First-principles data

Compound	Space group	Case	expt.	Method	Remark	Result
CaNiO2	P4/mmm	-	-	HSE06	doubtful	calculated smallest direct gap 2.538 eV; maximum site-projected spin moment 0.001 μB
iron phosphate (FePO4)	C2, No. 5	-	FePO4 (phase not stated): formation enthalpy = -299.6 kcal/mol (298 K)	r2SCAN	doubtful: it includes the strain energy of another functional's geometry	formation energy -2.0 eV atom⁻¹
CdBi2S4	R-3m, No. 166	-	-	LDA	-	me* 0.16 m0
Zr5WZn2	I4/mmm, No. 139	in the Ti5WZn2 lattice	-	LDA	-	electronic density of states near the Fermi level (within about 0.2 eV) 0.823 states/eV per atom
η-AuSn4	Ccce	+1% biaxial strain in the (001) plane	unstrained AuSn4 (Aea2): volume = 24.84 Å³/atom (diffraction)	r2SCAN	-	volume 26 Å³/atom
InAl3SbAs3	P3m1, No. 156	+1% (0001) biaxial strain	-	r2SCAN	-	hole conductivity effective mass (directional harmonic mean) 0.242 m0; strain energy per atom 2.273 meV atom⁻¹; mean in-plane stress (negative in compression) 1.403 GPa
Rb2Cd2PBi	P4mm, No. 99	-	-	PET-MAD-S 1.6 (machine-learned potential)	-	bulk elastic modulus 23 GPa
C46H54Si2	P-1	at 2 GPa	C46H54Si2 (P-1) at ambient pressure: volume = 9.48 Å³/atom (123 K, diffraction)	PET-MAD-S 1.6+D3(BJ) (machine-learned potential)	-	volume 8 Å³/atom
Cs2KYBr6	Fm-3m, No. 225	+2.4% (001) biaxial strain	-	HSE06	-	density ρ 3.335 g/cm³; avg. NN distance rNN 3.112 Å; minimum first-shell coordination distance d_min of K 3.126 Å; longest center-to-vertex distance in the K coordination polyhedron 3.269 Å; lattice strain perpendicular to the (001) planes -0.625 %
Ba6MgAu	I4/mmm, No. 139	-	-	PBEsol	-	bulk elastic modulus 14 GPa
Ba3LaCu4	P4/mmm	on the lattice of Ba3LaAu4	-	OFR2	-	electronic density of states near the Fermi level (within about 0.2 eV) 0.978 states/eV per atom
Y2InAlN4	C2/m, No. 12	-	-	mTASK	-	calculated smallest direct gap 2.983 eV
Ca2Cr2O5	P4/mmm, No. 123	in the Ca2Ti2O5 lattice	-	r2SCAN	-	net magnetization 0.7 Bohr magnetons per atom
SbIn3Te6	P21/m	-	-	HSE06	-	calculated electronic band gap 0.9 eV
MgZnGa	P63/mmc, No. 194	-	-	HSE06	-	electronic density of states near the Fermi level (within about 0.2 eV) 0.253 states/eV per atom; Voigt–Reuss–Hill shear modulus 15.70 GPa; E_VRH 43.13 GPa; C11 96.10 GPa; C12 46.85 GPa; C13 43.98 GPa
Pd8Sn3Pb	Pm, No. 6	-3% uniaxial deformation along [100]	-	TASK	-	electronic density of states near the Fermi level (within about 0.4 eV) 0.339 states/eV per atom
Rh4Zn3Sn	I4/mmm, No. 139	-	-	LDA	-	electronic density of states near the Fermi level (within about 0.2 eV) 0.302 states/eV per atom
CuAu-ordered copper gallium sulfide	-	-	-	PBEsol	-	formation energy -0.6 eV atom⁻¹
LaZn3Al	I4mm, No. 107	+1.6% uniaxial deformation along [110]	-	r2SCAN+D3(BJ)	-	electronic density of states near the Fermi level (within about 0.2 eV) 0.400 states/eV per atom
Sr2AuCuP2	P-6m2, No. 187	-	-	HISS	-	bulk elastic modulus 71 GPa
Fe2Cu4InGa	P4/mmm	-	-	r2SCAN	doubtful: it includes the strain energy of another functional's geometry	formation energy 0.1 eV atom⁻¹
AsPTe3	C2/m	-	-	r2SCAN+D4+SOC	-	formation energy 0.1 eV atom⁻¹
silver bismuth telluride (AgBiTe2)	R3m, No. 160	-	AgBiTe2 (rocksalt (B1), Fm-3m): band gap = 0.3 eV	optPBE-vdW	-	calculated electronic band gap 0.5 eV
Co8NiPd	P3m1, No. 156	-	-	PBEsol	-	electronic density of states near the Fermi level (within about 0.2 eV) 0.865 states/eV per atom; spin polarization near EF -61.48 %; maximum site-projected spin moment 1.697 μB